{"formula": "CsSrBi", "sg": "P4/nmm", "xc": "optB88-vdW", "atomic volume [Å³ per atom]": 51.2}
{"formula": "C4HfMoSi2", "sg": "P3m1", "case": "under biaxial strain of +2% in the (0001) plane", "xc": "r²SCAN+SOC", "atomic volume [Å³ per atom]": 12.7}
{"formula": "AgCdZr2", "sg": "P4/mmm", "xc": "DFT-PBEsol", "atomic volume [Å³ per atom]": 19.8}
{"formula": "O3SrTi", "sg": "P21/m", "case": "-1.5% [001] uniaxial strain", "xc": "PET-MAD-S 1.6+D3(BJ) (machine-learned potential)", "atomic volume [Å³ per atom]": 16.1, "experimental value": "unstrained O3SrTi (Pm-3m): volume = 11.85 Å³/atom (diffraction)"}
{"formula": "As2CaSrZn", "sg": "Cmc21", "case": "under biaxial strain of -0.8% in the (100) plane", "xc": "DFT-r2SCAN", "atomic volume [Å³ per atom]": 24.8}
{"formula": "Nb2W", "sg": "I4/mmm", "xc": "r²SCAN+SOC", "atomic volume [Å³ per atom]": 17.2}
{"formula": "ScIrCoAl", "sg": "F-43m", "xc": "DFT-PBEsol", "atomic volume [Å³ per atom]": 13.9}
{"formula": "RuTa3", "sg": "Pm-3n", "xc": "DFT-r2SCAN", "atomic volume [Å³ per atom]": 16.9}